Calculated properties

SnPbBr6 [P312] | SevenNet-l3i5+D3(BJ) (machine-learned potential) (remark: without LO-TO splitting) | highest Γ-point phonon frequency: 203 cm⁻¹
Ga2NP [P3m1], lattice parameters set to Al2NP values | PET-OMat-S (machine-learned potential) (remark: without LO-TO splitting) | highest Γ-point phonon frequency: 571 cm⁻¹
KTi2CP [P4mm] | MACE-MPA-0 (machine-learned potential) (remark: without LO-TO splitting) | highest Γ-point phonon frequency: 411 cm⁻¹
tetragonal zirconia, under 7.5 GPa | optB88-vdW (remark: without LO-TO splitting) | highest Γ-point phonon frequency: 666 cm⁻¹; vs lab value: ZrO2 (tetragonal, P42/nmc) at ambient pressure: highest zone-centre phonon 648 cm⁻¹ (powder, Raman spectroscopy)
ordered InP0.5As0.5 [P-4m2], +2% [001] uniaxial strain | DFT-LDA (remark: without LO-TO splitting) | highest Γ-point phonon frequency: 303 cm⁻¹
Sn2Pd3Ag3 [Pm] | MACE-MPA-0 (machine-learned potential) (remark: doubtful: it relaxed to a cell whose proportions differ from the given one's by over 8%; without LO-TO splitting) | highest Γ-point phonon frequency: 153 cm⁻¹
AlGaInSb3 [P3m1] | MACE-MPA-0 (machine-learned potential) (remark: without LO-TO splitting) | highest Γ-point phonon frequency: 285 cm⁻¹
ordered Cd0.5Zn0.5O [P3m1] | PET-OMAD-S (machine-learned potential) (remark: without LO-TO splitting) | highest Γ-point phonon frequency: 532 cm⁻¹
ordered InTe0.25Se0.25S0.5 [P3m1] | SevenNet-0+D3(BJ) (machine-learned potential) (remark: without LO-TO splitting) | highest Γ-point phonon frequency: 256 cm⁻¹
TaZrN2 [P-6m2] | PET-MAD-S 1.6 (machine-learned potential) (remark: without LO-TO splitting) | highest Γ-point phonon frequency: 696 cm⁻¹
ordered Ge0.25Si0.75 [P-4m2], -3% (001) biaxial strain | DFT (PBEsol) (remark: without LO-TO splitting) | highest Γ-point phonon frequency: 501 cm⁻¹; vs lab value: Ge0.25Si0.75 (diamond-type random alloy, Fd-3m): highest zone-centre phonon 502 cm⁻¹ (film, 300 K, Raman scattering)
Zn3SeTe2 [I-4m2], under uniaxial strain of +2.4% in the [001] direction, other dimensions fixed | DFT (PBEsol) (remark: without LO-TO splitting) | highest Γ-point phonon frequency: 202 cm⁻¹
ordered Mg0.5Zn0.5O [P-4m2], under 12 GPa | DFT (PBEsol) (remark: without LO-TO splitting) | highest Γ-point phonon frequency: 622 cm⁻¹
In3AsSb2 [Imm2] | PET-OMat-S (machine-learned potential) (remark: without LO-TO splitting) | highest Γ-point phonon frequency: 196 cm⁻¹
wurtzite Si0.5Ge0.5 [P63mc], -3.6% [0001] uniaxial strain | DFT (PBE) (remark: doubtful; without LO-TO splitting) | highest Γ-point phonon frequency: 403 cm⁻¹; vs lab value: Si0.5Ge0.5 (diamond-type random alloy, Fd-3m): highest zone-centre phonon 490 cm⁻¹ (film, 300 K, Raman scattering)
SnSc2BaO6 [R32] | MACE-MPA-0+D3(BJ) (machine-learned potential) (remark: without LO-TO splitting) | highest Γ-point phonon frequency: 720 cm⁻¹